Compound, Symmetry, System, Method, Result, experiment
InGaAl2N4, I-4, -, PET-MAD-S 1.6 (machine-learned potential), mean lattice thermal conductivity at 300 K 57.91 W/(m K); lattice thermal conductivity across the c axis at 300 K 60.53 W/(m K); lattice thermal conductivity along the c axis at 300 K 52.67 W/(m K); mean lattice thermal conductivity at 300 K with a single isotope of each element 59.23 W/(m K), -
half-Heusler SnAuSc, -, at 1.5 GPa, PET-OMat-S (machine-learned potential), mean lattice thermal conductivity at 300 K 8.846 W/(m K); mean lattice thermal conductivity at 300 K with a single isotope of each element 8.916 W/(m K), "SnAuSc (F-43m) at ambient pressure: thermal conductivity = 11 W/(m K) (polycrystal, 295 K, less the electrons' part, flash diffusivity with Dulong-Petit heat capacity)"